Calculated properties

formula & space group & system & functional & remark & result & experimental value \\
\hline
BaSr₂Al₂Si₂ & Immm & - & DFT-r2SCAN & - & crystal density 3.43 g/cc; ΔE vs. competing phases 5 meV/atom; cohesive energy per atom 3.63 eV/atom; N(E_F) 0.29 per eV per atom & - \\
YAlF₆ & R3̄ & (101̄4) facet & r²SCAN+rVV10 & - & surface energy 1.11 J/m² & - \\
Na2FeO4 & Cmcm & - & r²SCAN+U & - & calculated direct gap E_g^dir 2.06 eV & - \\
NiZnSb & F4̄3m & (111) facet & RPBE & - & ΔE_N (RPBE) 1.69 eV & - \\
Mo₄TcP₅ & Amm2 & - & DFT-r2SCAN & - & crystal density 7.39 g/cc; ΔE vs. competing phases 21 meV/atom; cohesive energy per atom 5.24 eV/atom; N(E_F) 0.36 per eV per atom & - \\
LaOI & P4/nmm & - & DFT-HSE06 & - & calculated bandgap 4.64 eV & band gap = 4.82 eV (powder, diffuse reflectance) \\
rock-salt LiF & - & - & DD-r²SCANH & - & calculated bandgap 15.86 eV & band gap = 14.2 eV \\
anti-ThCr2Si2-type La₂BiO₂ & - & - & r²SCAN+rVV10 & - & ΔH_f -2.96 eV/atom & - \\
BaIn₃I₅ & Cmcm & Hᵢ defect & the study of a defect (r²SCAN+rVV10, against HSE06's band edges) & - & E_f(H_i⁺, E_F = E_VBM) 1.37 eV & - \\
CuThNSe & R-3m & (0001) surface & r²SCAN+rVV10 & - & ionization energy (IE) calculated with a semilocal XC functional 4.99 eV; electron affinity (semilocal DFT) 3.95 eV & - \\
CaGe & Pnma & - & DFT-r2SCAN & - & magnetic moment 0.00 μ_B/atom & - \\
TaOI₂ & C2/m & - & r²SCAN+rVV10 & - & atomic volume 26.9 Å³/atom & volume = 26.61 Å³/atom (293 K, diffraction) \\
LaPd₂ & P6/mmm & (101̄1) facet & DFT-PBE & - & electron work function 3.46 eV & - \\
Be₂SiC₂ & P4̄m2 & - & a learned potential, on a structure that the potential relaxed and DFT didn't & - & equilibrium volume V_0 from ML force field relaxation only (no DFT relaxation) 8.07 Å³/atom; MLIP formation energy (MLIP-relaxed structure, no DFT relaxation) -0.096 eV/atom; machine-learned force field energy above the hull of competing phases (MLFF-optimised geometry, not optimised by DFT) 259 meV/atom & - \\
SiOS & P2₁2₁2₁ & - & r²SCAN+rVV10 & - & crystal density 2.43 g/cc; ΔE vs. competing phases 85 meV/atom; cohesive energy per atom 5.40 eV/atom & - \\
CaSiN2 & I-42d & - & DFT-r2SCAN & - & crystal density 3.33 g/cc; ΔE vs. competing phases -50 meV/atom; cohesive energy per atom 5.51 eV/atom & - \\
WS2, doped with 10^19.6 cm⁻³ Nb, grown at 600 °C with anion share 0 & - & - & r²SCAN & - & log10 hole carrier concentration (cm-3) 19.17; thermal ionisation energy of the acceptor 0.110 eV; supersaturation (μ − μ_sat) -0.0811 eV & - \\
germanium (dopant: gallium, concentration: 10^20 atoms/cm³, growth temperature: 900 °C) & - & - & HSE (25% exact exchange in Si, 33% in Ge) defect energies with mass action & in holes, at the solubility limit & doping limit in cm⁻³ (log10) 20.72 & - \\
Te in a 15 µm thick Si layer doped to 6 × 10¹⁴ cm⁻³ & - & - & drift-diffusion with capture rates from HSE06-corrected PBE levels and PBE couplings & - & log₁₀ of the current density under dark conditions -18.6 A/cm² & - \\
Gd3Ni & Pnma & - & DFT-r2SCAN & - & atomic volume 27.3 Å³/atom & volume = 26.74 Å³/atom (diffraction) \\
Na2PdAs2 & Cmcm & - & DFT-HSE06 & - & calculated direct gap E_g^dir 1.05 eV & - \\
ThNi & Pnma & (101) facet, no spin & DFT-PBE & - & surface energy 1.28 J/m² & - \\
In2O3: In2O3 with 1 Ga, 1 O and 1 H added, and 1 In removed, in charge state +1, structure 25d553 & - & - & PBEsol & - & total energy change from the initial state -0.39 eV & - \\
Y4MgNi4H & Imm2 & no spin & DFT-r2SCAN & - & atomic volume 18.7 Å³/atom & - \\
PrYThAl₄ & Imm2 & - & DFT-r2SCAN & - & crystal density 5.29 g/cc; ΔE vs. competing phases 22 meV/atom; N(E_F) 0.54 per eV per atom & - \\
CdP₂H₆Br₂ & Cmcm & - & r²SCAN+D4 & - & atomic volume 17.5 Å³/atom & - \\
ordered CaGe₀.₅Si₀.₅N₂ & I4̄ & - & DFT-r2SCAN & - & crystal density 3.92 g/cc; cohesive energy per atom 5.10 eV/atom & - \\
Sc₂Pt₂Hg & Pmma & (001) facet & r²SCAN+rVV10 & - & surface energy 0.64 J/m² & - \\
Er₂Co₂Pb & Cmmm & - & DFT-r2SCAN & 4f moments left out & magnetic moment 0.00 μ_B/atom & - \\
Ca(OCN)₂ & Fdd2 & - & DFT-r2SCAN & - & atomic volume 12.8 Å³/atom & - \\
Nb₈AsSe & P4/nmm & - & DFT-r2SCAN & - & atomic volume 18.5 Å³/atom & - \\
GaAs doped to 10^18 cm⁻³ with germanium, grown at 800 °C in 10^−3.5 bar of hydrogen with the anion chemical potential a fraction 0 of the way from the anion-poor to the anion-rich limit, and subsequently annealed at 350 °C & - & - & r²SCAN & in holes, at the solubility limit & doping limit in cm⁻³ (log10) 20.19 & - \\